Calculated properties

Q: What does r2SCAN give for PdRuSc2 (P4/mmm, tetragonal)?
A: The a-axis length is 3.261 angstrom, the unit-cell edge length c is 6.418 angstrom, the density ρ is 7.237 g/cm3, the mean distance to the closest neighbouring atom is 2.788 angstrom and the average nearest-neighbor distance around Ru (CN = 8) is 2.767 angstrom.

Task: estimate the PBEsol result for a Ru_Co center (11-fold site) in Ga4Co3 (R-3m, rhombohedral) (substitution level 1/12).
Answer: a-axis length 4.021 angstrom, unit-cell edge length c 19.31 angstrom, average nearest-neighbor distance at the 11-coordinate dopant site 2.590 angstrom and ΔV_atom/V_atom 1.602 %

Task: estimate the r2SCAN result for Sn5Cu10Te14I (P1, triclinic).
Answer: a-axis length 9.711 angstrom, unit cell dimension b 9.768 angstrom and unit-cell edge length c 10.62 angstrom

Q: What does r2SCAN give for Si substituting for Ga (4-fold site) in SrFeGa4 (Pmma) (1 in 16)?
A: The a-axis length is 7.708 angstrom, the unit cell dimension b is 3.976 angstrom, the unit-cell edge length c is 7.396 angstrom and the ΔV_atom/V_atom is -0.884 %.

Task: estimate the HSE06 result for a Mo_Nb center in VNbO5 (Pmn21, orthorhombic) (x_Mo = 25%).
Answer: a-axis length 3.706 angstrom, unit cell dimension b 4.080 angstrom, unit-cell edge length c 12.18 angstrom, average nearest-neighbor distance at the 6-coordinate dopant site 1.939 angstrom and ΔV_atom/V_atom 0.227 %

Task: estimate the r2SCAN result for In5Nb2 (P4/mbm, tetragonal).
Answer: a-axis length 10.09 angstrom, unit-cell edge length c 2.978 angstrom, density ρ 8.329 g/cm3, mean distance to the closest neighbouring atom 2.973 angstrom and separation of the closest pair of atoms 2.965 angstrom

Q: What does r2SCAN give for a Zn_Ag center in a sheet of TcAg2Br6 (substitution level 1/8)?
A: The a-axis length is 6.871 angstrom, the vertical height h between the lowest and highest atoms is 2.910 angstrom, the average nearest-neighbor distance at the 6-coordinate dopant site is 2.646 angstrom and the ΔA_atom/A_atom is -1.380 %.

Q: What does r2SCAN give for WMo2C3 (P-62m)?
A: The a-axis length is 5.043 angstrom and the unit-cell edge length c is 2.825 angstrom.

Q: What does r²SCAN+rVV10 give for Cr2Se2ClI (Pmm2, orthorhombic)?
A: The a-axis length is 3.649 angstrom, the unit cell dimension b is 5.018 angstrom, the unit-cell edge length c is 7.975 angstrom, the density ρ is 4.824 g/cm3, the mean distance to the closest neighbouring atom is 2.507 angstrom and the average interlayer distance d is 7.975 angstrom.

Q: What does r²SCAN+rVV10 give for Ge2ZrF8 (C2/m, monoclinic)?
A: The a-axis length is 9.227 angstrom, the unit cell dimension b is 7.263 angstrom and the unit-cell edge length c is 5.099 angstrom.

Q: What does r2SCAN give for W4TaTi (Cmmm, orthorhombic)?
A: The a-axis length is 4.486 angstrom, the unit cell dimension b is 9.649 angstrom, the unit-cell edge length c is 4.492 angstrom, the density ρ is 16.46 g/cm3, the mean distance to the closest neighbouring atom is 2.727 angstrom and the separation of the closest pair of atoms is 2.690 angstrom.

Q: What does r2SCAN give for TaSc2MgN4 (P2/m, monoclinic)?
A: The a-axis length is 5.397 angstrom, the unit cell dimension b is 3.127 angstrom and the unit-cell edge length c is 5.407 angstrom.

Task: estimate the r2SCAN result for Pb substituting for Ti in Ti2NAs (P63/mmc) (1 in 16).
Answer: a-axis length 3.225 angstrom, unit-cell edge length c 11.92 angstrom, average nearest-neighbor distance at the 3-coordinate dopant site 2.564 angstrom and ΔV_atom/V_atom 4.695 %

Q: What does r2SCAN give for a P_S center in CdMgSSe (Pmc21, orthorhombic) (substitution level 1/8)?
A: The a-axis length is 4.227 angstrom, the unit cell dimension b is 7.149 angstrom, the unit-cell edge length c is 6.835 angstrom, the average nearest-neighbor distance at the 4-coordinate dopant site is 2.550 angstrom and the ΔV_atom/V_atom is 0.434 %.

Q: What does r2SCAN give for ZrScTe (P4/nmm, tetragonal)?
A: The a-axis length is 4.114 angstrom and the unit-cell edge length c is 8.074 angstrom.

Q: What does r2SCAN give for Sr2Zn4In3Ge (C222)?
A: The a-axis length is 6.360 angstrom, the unit cell dimension b is 6.370 angstrom and the unit-cell edge length c is 11.41 angstrom.

Task: estimate the r2SCAN result for Mn substituting for Cr (site 1 of 4) in KCr3S5 (C2/m) (1 in 12) (remark: not the ground state).
Answer: a-axis length 19.64 angstrom, unit cell dimension b 3.518 angstrom, unit-cell edge length c 12.29 angstrom, average nearest-neighbor distance at the 6-coordinate dopant site 2.454 angstrom and ΔV_atom/V_atom 1.060 %

Q: What does r2SCAN give for a P_S center (site 1 of 2) in Ga2Ag2S3Te (C2, monoclinic) (substitution level 1/12)?
A: The a-axis length is 12.29 angstrom, the unit cell dimension b is 5.735 angstrom, the unit-cell edge length c is 6.004 angstrom, the average nearest-neighbor distance at the 4-coordinate dopant site is 2.371 angstrom and the ΔV_atom/V_atom is -0.053 %.

Task: estimate the r2SCAN result for WZ InP.
Answer: a-axis length 4.167 angstrom and unit-cell edge length c 6.839 angstrom
In experiments on InP (P63mc), a = 4.142, c = 6.801 Å (nanostructure, X-ray diffraction).

Q: What does r2SCAN give for Pt8La2P (Cm, monoclinic)?
A: The a-axis length is 5.441 angstrom, the unit cell dimension b is 17.59 angstrom and the unit-cell edge length c is 4.279 angstrom.

Q: What does r²SCAN+D3(BJ) give for W2Ta2S3Se5 (Pm, monoclinic)?
A: The a-axis length is 5.758 angstrom, the unit cell dimension b is 3.324 angstrom and the unit-cell edge length c is 12.81 angstrom.

Task: estimate the r2SCAN result for a Nb_Mo center (site 2 of 2) in MoTiC (R3m, rhombohedral) (substitution level 1/8).
Answer: a-axis length 5.981 angstrom, unit-cell edge length c 14.84 angstrom, average nearest-neighbor distance at the 3-coordinate dopant site 2.166 angstrom and ΔV_atom/V_atom 1.002 %

Task: estimate the r2SCAN result for Y5TeSe5 (P-1, triclinic).
Answer: a-axis length 5.831 angstrom, unit cell dimension b 7.116 angstrom and unit-cell edge length c 8.241 angstrom

Q: What does PBEsol give for a (001)-oriented film of Cu2Pt (approximately 11 Å thick)?
A: The a-axis length is 3.691 angstrom, the unit cell dimension b is 3.691 angstrom, the mean distance to the closest neighbouring atom is 2.571 angstrom and the vertical height h between the lowest and highest atoms is 9.153 angstrom.

Q: What does r2SCAN give for Sr3TaGa2O9 (P-3m1)?
A: The a-axis length is 5.550 angstrom and the unit-cell edge length c is 6.856 angstrom.

Q: What does PBEsol give for VH4O2I2 (C2/m, monoclinic) (remark: doubtful: a reported test of magnetic order or of stability may not show what is said of it)?
A: The a-axis length is 9.666 angstrom and the conventional unit-cell parameter β is 114.2 °.

Q: What does r²SCAN+D3(BJ) give for a Sb_Si center in orthorhombic SiS2 (Ibam, orthorhombic) (substitution level 1/12)?
A: The a-axis length is 5.367 angstrom, the unit cell dimension b is 9.936 angstrom, the unit-cell edge length c is 5.605 angstrom, the average nearest-neighbor distance at the 4-coordinate dopant site is 2.484 angstrom and the ΔV_atom/V_atom is 2.524 %.

Q: What does PBEsol give for an Au_Co center (10-fold site) in Co2NiGe2 (Pmma, orthorhombic) (substitution level 1/12)?
A: The a-axis length is 4.949 angstrom, the unit cell dimension b is 3.791 angstrom, the unit-cell edge length c is 6.665 angstrom, the average nearest-neighbor distance at the 10-coordinate dopant site is 2.568 angstrom and the ΔV_atom/V_atom is 3.014 %.

Task: estimate the r2SCAN result for an Ag_Cu center in wurtz-stannite Cu2MgSiS4 (substitution level 1/8).
Answer: a-axis length 7.563 angstrom, unit cell dimension b 6.463 angstrom, unit-cell edge length c 6.214 angstrom, average nearest-neighbor distance at the 4-coordinate dopant site 2.501 angstrom and ΔV_atom/V_atom 1.884 %

Q: What does r2SCAN give for an In_Cu center in Cu3AsS4 (P-43m, cubic) (substitution level 1/12)?
A: The a-axis length is 5.332 angstrom, the average nearest-neighbor distance at the 4-coordinate dopant site is 2.468 angstrom and the ΔV_atom/V_atom is 4.191 %.

Q: What does r2SCAN give for GaZnAu2La (I-4m2, tetragonal)?
A: The a-axis length is 4.358 angstrom and the unit-cell edge length c is 11.07 angstrom.

Q: What does r²SCAN+rVV10 give for an I_Te center (site 1 of 4) in Mo3TiTe8 (Cm, monoclinic) (substitution level 1/16)?
A: The a-axis length is 7.197 angstrom, the unit cell dimension b is 28.14 angstrom, the unit-cell edge length c is 3.576 angstrom, the average nearest-neighbor distance at the 3-coordinate dopant site is 2.792 angstrom and the ΔV_atom/V_atom is 0.933 %.